Calculated properties

## tetragonal Sc<sub>4</sub>AsSe<sub>3</sub> in I4/mmm, no. 139, substitutional Si on the As site (SiAs), 1 out of 4
GGA-PBEsol results
density of states within about 0.4 eV of the Fermi level: 0.467 states/eV per atom

## tetragonal Sn<sub>2</sub>Ru in I4/mcm, no. 140, substitutional Mn on the Ru site (MnRu), 1 out of 8
SevenNet-l3i5 (machine-learned potential) results
substitution energy: 0.17 eV

## monoclinic SnZrTe<sub>4</sub> in P2/m, no. 10, two-dimensional crystal, 1 monolayer
r²SCAN+D3(BJ)-ATM results
calculated band gap: 0.00 eV

## monoclinic SnPbO<sub>3</sub> in C2/c, no. 15, substitutional N on the O site (NO) (site 1 of 3), 1 out of 24
HSE06 results
remark: doubtful
calculated widest gap near the Fermi level: 1.486 eV
measured: undoped SnPbO3 (Fd-3m): band gap = 2.8 eV (powder, UV-vis diffuse reflectance)